First-principles data

Li1 O6 Ti2 Y1 (#31) / DFT-r2SCAN / heat of formation: -3.39 eV/atom
In1 N4 Sc3 (#12), P = 1.5 GPa / DFT-PBE / maximum first-shell bond length around scandium: 2.290 Å / volumetric change: -0.781 %
lonsdaleite (carbon) / PET-MAD-S 1.6 (machine-learned potential) / bulk modulus K: 401 GPa; vs lab value: C (cubic, Fd-3m): bulk modulus 442 GPa (298 K)
MgAg (R-3m) / DFT-PBEsol / unit-cell parameter a: 3.012 Å / lattice parameter c: 13.80 Å / density: 6.075 g/cm^3 / mean distance to the closest neighbouring atom: 2.883 Å; vs lab value: MgAg (Pm-3m): density 6.042 g/cm³ (single crystal, 298 K)
rock-salt NbC (Fm-3m) / PBE+SOC / average DOS within approximately ±0.2 eV of the Fermi level: 0.369 states/eV per atom / ⟨vF⟩: 7.977 10⁵ m/s / modulus of rigidity (Hill average): 202.5 GPa / E_VRH: 496.5 GPa / elastic modulus C11: 659.6 GPa / elastic modulus C12: 122.7 GPa; vs lab value: shear modulus 188 GPa (B1, 300 K), Young's modulus 580 GPa, C11 620 GPa (rock salt, single crystal), C12 200 GPa (rock salt, single crystal)
Ta2Zr4CN5 (P3m1) / PET-OMat-S (machine-learned potential) / modulus of rigidity (Hill average): 113.8 GPa / E_VRH: 294.9 GPa / elastic modulus C11: 389.1 GPa / elastic modulus C12: 123.9 GPa / elastic modulus C13: 169.8 GPa / elastic modulus C33: 478.9 GPa
dhcp aluminium (#194), P = 3 GPa / DFT-PBEsol / lowest ω_opt(Γ) (< 0 if imaginary): 90.67 cm^-1
Fe2 H2 Hf1 Ti1 (#38), +1.6% biaxial strain parallel to (001) / DFT-PBE / average DOS within approximately ±0.2 eV of the Fermi level: 0.784 states/eV per atom / spin polarisation in the vicinity of the Fermi level: -5.03 % / strain energy Es: 4.631 meV per atom / average in-plane normal stress (+ tensile, − compressive): 4.351 GPa
Al2 Co2 Cu3 (#160), +1% biaxial strain parallel to (0001) / PET-OMat-S (machine-learned potential) / strain energy Es: 1.832 meV per atom / average in-plane normal stress (+ tensile, − compressive): 2.331 GPa
Fe3Co2Ni (Cmmm) / DFT-PBE / unit-cell parameter a: 3.895 Å / unit cell dimension b: 11.70 Å / lattice parameter c: 3.022 Å / density: 8.299 g/cm^3 / mean distance to the closest neighbouring atom: 2.455 Å / minimum first-shell coordination distance d_min of Co: 2.445 Å
Cr2 Na2 O13 Ti4 (#12) / PBE+U / net magnetic moment μ: 0.19 μB/atom
aluminium nitride, +1% axial strain in the [0001] direction / PBEsol+D3(BJ) / effective mass of electrons: 0.30 m₀
Mn2 O1 Se1 (#115), -2% biaxial strain parallel to (001) / PET-OMat-S (machine-learned potential) / cell volume per atom: 19.5 Å³/atom
Ca1 Ge2 Hf1 Mg1 (#65), -2% biaxial strain parallel to (001) / DFT-PBEsol / cell volume per atom: 19.8 Å³/atom
Nb1 Ru2 Ti1 (#123) / DFT-PBE / average DOS within approximately ±0.2 eV of the Fermi level: 0.797 states/eV per atom / ⟨vF⟩: 3.377 10⁵ m/s / modulus of rigidity (Hill average): 85.25 GPa / E_VRH: 227.2 GPa / elastic modulus C11: 354.1 GPa / elastic modulus C12: 147.0 GPa
Mo8 N5 (#115) / r2SCAN+rVV10 / average DOS within approximately ±0.4 eV of the Fermi level: 0.573 states/eV per atom
Co1 Ru1 (#65) / DFT-PBE / net magnetic moment μ: 1.24 μB/atom
N4 Nb3 V1 (#166), P = 5 GPa / DFT-PBEsol / unit-cell parameter a: 3.033 Å / lattice parameter c: 29.69 Å / density: 8.123 g/cm^3 / mean distance to the closest neighbouring atom: 2.132 Å / minimum first-shell coordination distance d_min of Nb: 2.167 Å / maximum first-shell bond length around niobium: 2.173 Å
La4CuGaO8 (C2/m) / SevenNet-0 (machine-learned potential) / lowest ω_opt(Γ) (< 0 if imaginary): -89.11 cm^-1
Li2PbPAs (P4mm) / DFT-PBE (remark: doubtful: it includes the strain energy of another functional's geometry) / heat of formation: -0.11 eV/atom
A7 elemental antimony, +1% biaxial strain parallel to (0001) / DFT-PBE (remark: without LO-TO splitting) / top zone-centre optical mode: 142 cm^-1; vs lab value: Sb (R-3m): highest zone-centre phonon 150 cm⁻¹ (at room temperature, by Raman spectroscopy, on crystalline antimony of 99.999% purity)
Sc3In3GaN7 (R3m), +2.25% biaxial strain in the (0001) plane / PET-OMAD-S (machine-learned potential) / strain energy Es: 14.96 meV per atom / average in-plane normal stress (+ tensile, − compressive): 8.854 GPa
Pt4GeSi3 (Pm) / DFT-PBEsol / minimum first-shell coordination distance d_min of Pt: 2.408 Å / maximum first-shell bond length around platinum: 2.984 Å
Bi1 Ca2 O6 Ta1 (#123), in the Sr2BiTaO6 lattice / DFT-r2SCAN / calculated band gap Eg: 0.00 eV
Nb1 Si4 Ti1 Zr2 (#47) / DFT-PBE / maximum first-shell bond length around titanium: 2.595 Å
ScAlPAs (Cc) / PET-OMat-S (machine-learned potential) / modulus of rigidity (Hill average): 15.76 GPa / E_VRH: 43.69 GPa / Poisson's ratio (Hill): 0.386 / longitudinal acoustic velocity (polycrystalline average): 5.332 km/s / polycrystalline shear wave velocity: 2.299 km/s / ΘD (elastic): 265.4 K
O2 Pb1 Sr1 (#123) / DFT-r2SCAN / effective mass of electrons: 0.13 m₀
Ca3 S4 Zn1 (#221) / DFT-PBEsol / bulk modulus K: 65 GPa
Hf1 N3 Ti1 W1 (#156) / DFT-PBEsol / average DOS within approximately ±0.2 eV of the Fermi level: 0.433 states/eV per atom
HgSiCSe, sheet, +3% biaxial strain in its plane / PET-OMAD-S (machine-learned potential) / strain energy Es: 18.78 meV per atom / mean in-plane stress (σxx + σyy)/2 (negative in compression): 2.938 N/m
Cu1 I4 In1 (#166) / PBE+rVV10L / calculated band gap Eg: 0.00 eV
Fe4 S1 Te3 (#25), +2% equibiaxial strain in (100), other strain components zero / DFT-r2SCAN / net magnetic moment μ: 1.27 μB/atom